Simulation summary

LDA predicts that LaBC (space group I4mm) has a V/N of 18 Å³ per atom. PET-OMat-S (machine-learned potential) predicts that WN (space group P6_3mc) has a V/N of 12 Å³ per atom. When WN (P-6m2) is measured, the volume is 10.23 Å³/atom (diffraction). PBE+D3(BJ) gives t-Se (+2% equibiaxial strain in (0001)) a V/N of 25 Å³ per atom. Experiment gives unstrained Se (P3121) a volume of 27.26 Å³/atom (diffraction). GGA-PBE gives Pb2GaVO6 (space group P4/mmm) (pressure: 12 GPa) a V/N of 11 Å³ per atom. LDA gives PtSe2 (space group P6_3/mmc) a V/N of 20 Å³ per atom. As measured, PtSe2 (P-3m1) has a volume of 20.18 Å³/atom (diffraction). GGA-PBE predicts that Sr2AuGaO4 (space group P4/mmm) has a V/N of 15 Å³ per atom. vdW-DF-cx predicts that AlGaNAs (space group P-6m2) has a V/N of 20 Å³ per atom. PBE+D3(BJ) gives BiI (space group Pm-3m) a V/N of 31 Å³ per atom. In the lab, BiI (C2/m) shows a volume of 39.31 Å³/atom (diffraction). r2SCAN+D3(BJ) predicts that Lu2Bi2AsCl (space group P3m1) (pressure: 3 GPa) has a V/N of 26 Å³ per atom. GGA-PBEsol predicts that CdZn3S4 (space group Pm) has a V/N of 20 Å³ per atom. rev-vdW-DF2 gives ZrBr4 (space group P2/c) a V/N of 32 Å³ per atom. PET-OMat-S (machine-learned potential) predicts that TiOF (space group R-3m) (-1% equibiaxial strain in (0001)) (remark: doubtful: it relaxed to a cell whose proportions differ from the given one's by over 8%) has a V/N of 11 Å³ per atom. LDA predicts that LiCuPbN2 (space group P-4m2) (pressure: 4 GPa) has a V/N of 12 Å³ per atom. GGA-PBE gives AgSnF6 (space group P-1) a V/N of 16 Å³ per atom. In experiments on it, the volume is 14.73 Å³/atom (diffraction). GGA-PBEsol gives In2Ga3Al3N8 (space group Pm) (Pm order with 60% unlike pairs) a V/N of 12 Å³ per atom. LDA gives zinc-blende SiGe (space group F-43m) a V/N of 21 Å³ per atom.